{"compound": "triclinic Sr4Ni4Sb3AsN2", "space_group": "P1, #1", "method": "DFT-PBEsol", "atomic volume [Å³/atom]": 20.3}
{"compound": "orthorhombic YAuAgGa", "space_group": "Imm2, #44", "method": "DFT-PBEsol", "bulk modulus [GPa]": 100}
{"compound": "tetragonal RuCo2Al3", "space_group": "P4/mmm, #123", "method": "DFT (r2SCAN)", "density of states within about 0.4 eV of the Fermi energy [states/eV per atom]": 0.420}
{"compound": "monoclinic Ge5Si", "space_group": "P2_1/m, #11", "system": "(0 1 0) surface plane, 8.0 Å film, hydrogen-capped", "method": "DFT (r2SCAN)", "electron affinity (EA) [eV]": 3.13}
{"compound": "Ga2Al3O8", "space_group": "C2/m", "system": "(100) surface, 4.5 Å film", "method": "DFT-PBEsol", "surface energy per unit area [J/m^2]": 1.12}
{"compound": "tetragonal ScHf4Zn5", "space_group": "P4/mmm, #123", "system": "(1 1 0) surface plane, 6.9 Å film", "method": "DFT-PBEsol", "workfunction [eV]": 4.24}
{"compound": "tetragonal Sc2TiNbGe2", "space_group": "P-4m2, #115", "system": "(0 0 1) surface plane, 22.0 Å film", "method": "DFT (LDA)", "remark": "doubtful: it includes the strain energy of another functional's geometry", "surface energy per unit area [J/m^2]": 1.12}
{"compound": "triclinic NbMo3Se6Te2", "space_group": "P1, #1", "system": "Cl-on-Se substitution (site 1 of 6), 1 in 12", "method": "r²SCAN+D3(BJ)", "energy of substitution [eV]": 0.45}
{"compound": "ZrCuGa", "space_group": "P-6m2", "system": "neutral Ga-on-Zr antisite (site 2 of 2), 36-atom cell, from the pure elements", "method": "r²SCAN+D3(BJ)-ATM", "formation enthalpy [eV]": 2.28}
{"compound": "hexagonal TaSnSe2", "space_group": "P6_3/mmc, #194", "method": "DFT (r2SCAN)", "remark": "doubtful", "density of states within about 0.4 eV of the Fermi energy [states/eV per atom]": 0.385}
{"compound": "tetragonal Na3CrO4", "space_group": "I-42m, #121", "method": "DFT-PBEsol", "lowest zone-center optical phonon frequency (negative if imaginary) [1/cm]": 129.4}
{"compound": "monoclinic Nb8B3C", "space_group": "C2/m, #12", "method": "MACE-MPA-0 (machine-learned potential)", "ΔHf [eV atom⁻¹]": -0.37}
{"compound": "tetragonal WCrCo2", "space_group": "P4/mmm, #123", "system": "neutral vacant Cr site, 32-atom cell, from the pure elements", "method": "hybrid DFT (HSE06)", "remark": "doubtful: it includes the strain energy of another functional's geometry", "formation enthalpy [eV]": 1.68}
{"compound": "monoclinic In3AlN2As2", "space_group": "Cm, #8", "system": "(0 1 0) surface plane, 5.5 Å film", "method": "hybrid DFT (HSE06)", "remark": "doubtful: it includes the strain energy of another functional's geometry", "surface energy per unit area [J/m^2]": 0.52}
{"compound": "CoSn2", "space_group": "I4/mcm", "system": "(100) surface, 12.6 Å film", "method": "GAM", "density of states within about 0.2 eV of the Fermi energy [states/eV per atom]": 0.714}
{"compound": "orthorhombic ScVO3", "space_group": "Pnma, #62", "system": "(0 0 1) surface plane, 5.0 Å film", "method": "DFT-PBEsol", "workfunction [eV]": 3.61}
{"compound": "HfRu2Si2", "space_group": "I4/mmm", "system": "(100) surface, 4.0 Å film", "method": "DFT-PBEsol", "workfunction [eV]": 4.82}
{"compound": "cubic rhenium trioxide", "space_group": "Pm-3m, #221", "system": "Br-on-O substitution, 1 in 24", "method": "MACE-MPA-0 (machine-learned potential)", "energy of substitution [eV]": 4.03}
{"compound": "triclinic Ba2SiGeTe6", "space_group": "P1, #1", "method": "DFT-PBEsol", "calculated E_gap [eV]": 0.42}
{"compound": "Ga3SeS2", "space_group": "Cm", "system": "sheet, 2 layers", "method": "rVV10", "average electron effective mass [m_e]": 0.17}
{"compound": "rhombohedral Ca2HgI4", "space_group": "R-3m, #166", "system": "two-dimensional structure, 2 layers", "method": "SCAN+rVV10", "average electron effective mass [m_e]": 0.58}
{"compound": "HoOH", "space_group": "F-43m", "system": "N substituting for O, 12.5% N", "method": "PBEsol+U", "net spin magnetic moment per cell [Bohr magnetons]": 31, "maximum site-projected spin moment [Bohr magnetons]": 3.930}
{"compound": "YZr2Ga9", "space_group": "P4/mmm", "system": "neutral Ga vacancy (site 3 of 4), 24-atom cell, from the pure elements", "method": "DFT (r2SCAN)", "formation enthalpy [eV]": 0.64}
{"compound": "rock salt thulium arsenide", "space_group": "Fm-3m, #225", "measured": "volume 23.28 Å³/atom (diffraction)", "method": "DFT (r2SCAN)", "atomic volume [Å³/atom]": 24.1}